beta-Ag8SnSe6 / BLYP (remark: it relaxed far from the starting structure) / volume 27.0 Å³ per atom; vs measured: volume 22.80 Å³/atom (diffraction)
paraelectric SbSI / PBE / volume 34.0 Å³ per atom; vs measured: volume 29.49 Å³/atom (diffraction)